Simulation summary

Mo9Si in P-1
functional: r2SCAN
average volume per atom: 15 Å3/atom

ordered Hg0.2Zn0.8Se in I-4
functional: r2SCAN+rVV10
average volume per atom: 24 Å3/atom

Cs5KAsI3 in P4/nmm
functional: r2SCAN+rVV10
average volume per atom: 44 Å3/atom

AgNbSiS4 in P2/m
functional: r2SCAN+rVV10
average volume per atom: 20 Å3/atom

Th2MnCoC2H2 in P4_2/mnm
functional: r2SCAN
average volume per atom: 13 Å3/atom

Ni3TeO6 in Pnnm
functional: r2SCAN+U
average volume per atom: 11 Å3/atom
experiment: Ni3TeO6 (R3): volume 10.34 Å³/atom (diffraction)

CuVMoI6 in P42/m
functional: r2SCAN+U+rVV10
average volume per atom: 35 Å3/atom

Mg5Sn(CN2)6 in P-3m1
functional: r2SCAN
average volume per atom: 12 Å3/atom

Sr3WTe5 in I-4
functional: r2SCAN
average volume per atom: 38 Å3/atom

LiTa2NbO8 in Cmmm
functional: r2SCAN
average volume per atom: 13 Å3/atom

NaLaMgWO6 in Pc
functional: r2SCAN
average volume per atom: 12 Å3/atom
experiment: NaLaMgWO6 (C2/m): volume 12.05 Å³/atom (diffraction)

PtRh3Te8 in P-3m1
functional: r2SCAN
average volume per atom: 25 Å3/atom

Ca3MoO5 in P2_1
functional: r2SCAN
average volume per atom: 14 Å3/atom

LiMgTi3VN6 in C2
functional: r2SCAN
average volume per atom: 9 Å3/atom

Ba2ZnP2 in Ibam
functional: r2SCAN
average volume per atom: 29 Å3/atom

Ca3ScAlSb4 in Pnma
functional: r2SCAN
average volume per atom: 29 Å3/atom